{"formula": "tetragonal TaW5Nb2", "sg": "I4/mmm", "xc": "DFT-LDA", "heat of formation [eV/atom]": -0.07}
{"formula": "wurtzite BP", "sg": "P63mc", "case": "+1.6% uniaxial strain along [0001], other dimensions held", "xc": "r2SCAN meta-GGA", "strain energy [meV/atom]": 4.196, "axial stress under uniaxial loading (tensile positive) [GPa]": 7.303}
{"formula": "chalcopyrite AgGaS2", "case": "+1.5% uniaxial strain along [001]", "xc": "WC", "mean atomic volume [Å³/atom]": 21.3, "measured": "unstrained AgGaS2 (I-42d): volume 21.30 Å³/atom (diffraction)"}
{"formula": "monoclinic Ga2O3", "case": "-2.4% uniaxial strain along [100]", "xc": "PBE0", "computed E_g^dir [eV]": 4.904, "measured": "unstrained Ga2O3 (β, C2/m): smallest direct gap 4.9 eV (ARPES)"}
{"formula": "orthorhombic GaB3N2P2", "sg": "Imm2", "xc": "SOGGA", "m_e* [mₑ]": 0.55}
{"formula": "Ca4Bi2O", "sg": "I4/mmm", "xc": "HSE06 hybrid DFT", "computed energy gap [eV]": 1.45}
{"formula": "tetragonal ScNi2Si2", "sg": "I4/mmm", "xc": "DFT (PBEsol)", "computed energy gap [eV]": 0.00}
{"formula": "trigonal MgCd3Hg2Te6", "sg": "P3m1", "case": "+1.2% uniaxial strain along [1-100]", "xc": "DFT (PBEsol)", "strain energy [meV/atom]": 0.583, "axial stress under uniaxial loading (tensile positive) [GPa]": 0.460}
{"formula": "hexagonal MgPd2Zn3", "sg": "P6/mmm", "xc": "HSE06 hybrid DFT", "electronic DOS in a window of about ±0.2 eV centered on the Fermi energy [states/eV per atom]": 0.306}
{"formula": "rhombohedral NaZr2BiTe2", "sg": "R-3m", "xc": "HISS", "computed energy gap [eV]": 0.00}
{"formula": "SrLi2SiTe4", "sg": "I-42m", "case": "+0.8% biaxial strain in the (001) plane", "xc": "HSE06 hybrid DFT", "remark": "without LO-TO splitting", "highest Γ-point phonon frequency [1/cm]": 363}
{"formula": "cubic V3Si", "xc": "HSE06 hybrid DFT", "computed energy gap [eV]": 0.00, "measured": "band gap 0 eV (a metal, no gap)"}
{"formula": "CdHgZn3Te5", "sg": "R3m", "xc": "DFT (PBEsol)", "heat of formation [eV/atom]": -0.32}
{"formula": "cubic Sr6SnGeO2", "sg": "Fm-3m", "xc": "HSE06 hybrid DFT", "remark": "doubtful: the gap is so narrow that the bands may be inverted", "harmonic mean of the directional hole effective masses [mₑ]": 0.051}
{"formula": "orthorhombic Ti3NbPd8", "sg": "Immm", "xc": "r2SCAN+SOC", "electronic DOS in a window of about ±0.4 eV centered on the Fermi energy [states/eV per atom]": 0.520}
{"formula": "trigonal SrSWO6", "sg": "P3", "xc": "r2SCAN meta-GGA", "min. optical phonon freq. at Γ (imag. as negative) [1/cm]": 77.11}
{"formula": "trigonal Mo2S3Te", "sg": "P3m1", "xc": "r2SCAN+rVV10", "mean atomic volume [Å³/atom]": 19.6}
{"formula": "tetragonal TiMo2N", "sg": "P4/nmm", "xc": "DFT (PBEsol)", "remark": "without LO-TO splitting", "highest Γ-point phonon frequency [1/cm]": 645}
{"formula": "monoclinic Cd4S3Te", "sg": "Cm", "case": "-1% uniaxial strain along [100]", "xc": "DFT (PBEsol)", "min. optical phonon freq. at Γ (imag. as negative) [1/cm]": 28.93}
{"formula": "BaSrBiAsO6", "sg": "R3", "xc": "r2SCAN meta-GGA", "computed E_g^dir [eV]": 3.054}
{"formula": "orthorhombic VFeRhPt", "sg": "Pmmm", "xc": "r2SCAN meta-GGA", "remark": "doubtful", "min. optical phonon freq. at Γ (imag. as negative) [1/cm]": 114.1}
{"formula": "tetragonal MnRh2Al3", "sg": "P4/mmm", "xc": "r2SCAN meta-GGA", "lattice parameter a [Å]": 2.924, "cell parameter along the c axis [Å]": 9.373, "density ρ [g/cc]": 7.081, "⟨d_NN⟩ [Å]": 2.581, "distance from manganese to the closest atom in its first coordination shell [Å]": 2.631, "distance from manganese to the furthest atom in its first coordination sphere [Å]": 2.631}
{"formula": "tetragonal K2TlVSe4", "sg": "I-42m", "case": "+2% uniaxial strain along [001]", "xc": "r2SCAN meta-GGA", "mean atomic volume [Å³/atom]": 31.0}
{"formula": "tetragonal Zr2CuAl2", "sg": "P4/mbm", "xc": "DFT (PBEsol)", "mean atomic volume [Å³/atom]": 17.7}
{"formula": "tetragonal MoNi3Al2", "sg": "P4/mmm", "xc": "RPA@r2SCAN", "heat of formation [eV/atom]": -0.37}
{"formula": "Ga2AlP3", "sg": "Pmm2", "xc": "HSE06 hybrid DFT", "remark": "doubtful: it includes the strain energy of another functional's geometry", "heat of formation [eV/atom]": -0.59}
{"formula": "trigonal MgScPt2Ga2", "sg": "P-3m1", "xc": "SCAN+rVV10", "electronic DOS in a window of about ±0.2 eV centered on the Fermi energy [states/eV per atom]": 0.396}
{"formula": "CaAl2C2", "sg": "P-3m1", "case": "at 8 GPa", "xc": "HSE06 hybrid DFT", "computed energy gap [eV]": 1.63}
{"formula": "Cs5F4Br", "sg": "C2/m", "xc": "HSE06 hybrid DFT", "mean atomic volume [Å³/atom]": 33.2}
{"formula": "rhombohedral LuRhF6", "sg": "R-3", "xc": "BLYP", "min. optical phonon freq. at Γ (imag. as negative) [1/cm]": 105.7}
{"formula": "monoclinic NaHTe", "sg": "P21/m", "xc": "DFT (PBEsol)", "m_e* [mₑ]": 0.48}
{"formula": "SrAg2Te2", "sg": "P-3m1", "xc": "WC", "remark": "without LO-TO splitting", "highest Γ-point phonon frequency [1/cm]": 137}